Computed values

According to DFT-r2SCAN, AlMg₈ in I4/mmm has an energy of formation of 0.02 eV/atom.
At the r2SCAN+rVV10 level, Mg₃Sb₂ (magnesium antimonide) in Ia-3 shows a volume of 29.2 Å³/atom. In experiments on Mg3Sb2 (P-3m1), the volume is 26.18 Å³/atom (diffraction).
At the DFT-r2SCAN level, InNa₆Sn₂ in R-3m shows a states at the Fermi level per eV per atom of its element (In 5s) of 0.060, a states at the Fermi level per eV per atom of its element (In 5p) of 0.91, a states at the Fermi level per eV per atom of its element (Sn 5s) of 0.044 and a states at the Fermi level per eV per atom of its element (Sn 5p) of 0.65.
At the DFT-r2SCAN level, Al₃Pt₁₂W in P4/mmm (remark: metallic, and in good metals electrons carry most of the heat) shows a bulk over shear modulus of 2.58, a longitudinal sound speed of 4.58 km/s, a transverse sound speed of 2.32 km/s, a mean sound speed of 2.60 km/s, a Debye temperature of 314 K and a minimum lattice thermal conductivity of 0.85 W/(m K).
At the DFT-r2SCAN level, NbPt₆W in P-6m2 shows a nearest neighbours (Pt–Pt) of 2.69 Å, a nearest neighbours (Nb–Pt) of 2.77 Å and a nearest neighbours (W–Pt) of 2.77 Å.
At the DFT-r2SCAN level, Ir₃RhTi₄ in I4/mmm shows a reflectance (450 nm) of 53 %, a reflectance (550 nm) of 55 %, a reflectance (633 nm) of 54 % and a reflectance (650 nm) of 53 %.
At the r2SCAN+U level, BaF₇MoZn in P2₁/c shows a bulk over shear modulus of 2.45, a longitudinal sound speed of 4.19 km/s, a transverse sound speed of 2.15 km/s, a mean sound speed of 2.41 km/s, a Debye temperature of 299 K and a minimum lattice thermal conductivity of 0.82 W/(m K).
At the DFT-r2SCAN level, N₄Nb₃Ti in Pm-3m shows a permittivity at 633 nm (ε1) of -22 and a permittivity at 633 nm (ε2) of 5.7.